{"formula": "BiO4Rb2Sb", "sg": "C2", "xc": "optPBE-vdW", "theoretical bandgap energy [eV]": 2.00}
{"formula": "monoclinic HfO2", "sg": "P21/c", "observed": "band gap 5.9 eV", "xc": "PBE0", "theoretical bandgap energy [eV]": 6.45}
{"formula": "GaHf4Si", "sg": "I422", "xc": "hybrid DFT (HSE06)", "theoretical bandgap energy [eV]": 0.00}
{"formula": "Ti2Ru3Bi2", "sg": "R3m", "case": "on the lattice of Ti2Ru3Sb2", "xc": "hybrid DFT (HSE06)", "theoretical bandgap energy [eV]": 1.00}
{"formula": "AsGaIn3P3", "sg": "Amm2", "case": "+1% biaxial strain in the (001) plane", "xc": "DD-r²SCANH", "theoretical bandgap energy [eV]": 1.24}
{"formula": "Cu2InGaSe3S", "sg": "P1", "xc": "DFT (PBEsol)", "remark": "doubtful: the gap is so narrow that the bands may be crossed or inverted", "theoretical bandgap energy [eV]": 0.08}
{"formula": "O4SnV", "sg": "I41md", "xc": "HSEsol", "theoretical bandgap energy [eV]": 2.44}
{"formula": "Pd2ZnZr3", "sg": "P4mm", "xc": "MGGAC", "theoretical bandgap energy [eV]": 0.00}
{"formula": "Ga2HfW5", "sg": "P-4m2", "xc": "hybrid DFT (HSE06)", "theoretical bandgap energy [eV]": 0.00}
{"formula": "K2Zn2STe2", "sg": "C2/m", "xc": "evGW@r²SCAN", "theoretical bandgap energy [eV]": 3.28}
{"formula": "O3SnSr", "sg": "Cmcm", "case": "+0.8% uniaxial strain along [100]", "observed": "unstrained O3SnSr (Pnma): band gap 3.88 eV (powder, optical absorption edge)", "xc": "hybrid DFT (HSE06)", "theoretical bandgap energy [eV]": 4.03}
{"formula": "CsCl-type HfNi", "xc": "PBEsol+DMFT", "theoretical bandgap energy [eV]": 0.00}
{"formula": "Rh9Ta2Zr", "sg": "P-3m1", "case": "+2% uniaxial strain along [11-20]", "xc": "HSE03", "theoretical bandgap energy [eV]": 0.00}
{"formula": "CaFH3K2", "sg": "Immm", "xc": "DFT (PBEsol)", "theoretical bandgap energy [eV]": 3.12}
{"formula": "Al6MoTi4W", "sg": "C2/m", "xc": "HISS", "theoretical bandgap energy [eV]": 0.00}
{"formula": "Cd4Se2SnTe3", "sg": "R3m", "case": "on the lattice of Pb4SnSe2Te3", "xc": "hybrid DFT (HSE06)", "theoretical bandgap energy [eV]": 0.34}
{"formula": "KIrS2", "sg": "P-3m1", "case": "on the lattice of KIrSe2", "xc": "hybrid DFT (HSE06)", "theoretical bandgap energy [eV]": 2.20}
{"formula": "LaAg2Pt3", "sg": "Cmmm", "xc": "HSEsol", "theoretical bandgap energy [eV]": 0.00}
{"formula": "CsLiS", "sg": "P-6m2", "xc": "DFT (LDA)", "theoretical bandgap energy [eV]": 2.32}
{"formula": "MoNb5", "sg": "Cmmm", "case": "-3.6% uniaxial strain along [010], other dimensions held", "xc": "hybrid DFT (HSE06)", "theoretical bandgap energy [eV]": 0.00}
{"formula": "AuCoPSr2", "sg": "P4/mmm", "xc": "DFT (r2SCAN)", "theoretical bandgap energy [eV]": 0.00}
{"formula": "K2NiF4-type Ca2SiO4", "sg": "I4/mmm", "xc": "hybrid DFT (HSE06)", "theoretical bandgap energy [eV]": 6.15}
{"formula": "Au2CdSiTe4", "sg": "I-42m", "xc": "hybrid DFT (HSE06)", "theoretical bandgap energy [eV]": 0.37}
{"formula": "MgS3Te2Zn4", "sg": "Imm2", "case": "+2% uniaxial strain along [100], other dimensions held", "xc": "RS-DDH", "theoretical bandgap energy [eV]": 2.17}
{"formula": "Al4MoRu5", "sg": "P4/mmm", "xc": "hybrid DFT (HSE06)", "theoretical bandgap energy [eV]": 0.00}
{"formula": "CMgN2", "sg": "P63/mmc", "case": "+0.75% shear strain between [1-100] and [11-20]", "xc": "hybrid DFT (HSE06)", "theoretical bandgap energy [eV]": 4.92}
{"formula": "Mg6CuGa", "sg": "I4/mmm", "xc": "HSEsol", "theoretical bandgap energy [eV]": 0.00}
{"formula": "AsLaPRu2", "sg": "I4mm", "xc": "PBEsol+DMFT", "theoretical bandgap energy [eV]": 0.00}
{"formula": "RbBr3", "sg": "P-1", "case": "on the lattice of KBr3", "xc": "DFT (r2SCAN)", "theoretical bandgap energy [eV]": 2.07}
{"formula": "Br4Ge", "sg": "I-42m", "xc": "MVS", "theoretical bandgap energy [eV]": 4.21}
{"formula": "zinc-blende GaN", "sg": "F-43m", "observed": "band gap 3.3 eV (zincblende, 0 K, direct)", "xc": "mBJ", "theoretical bandgap energy [eV]": 2.88}
{"formula": "AsGa2InN2", "sg": "Imm2", "xc": "optB88-vdW", "theoretical bandgap energy [eV]": 0.00}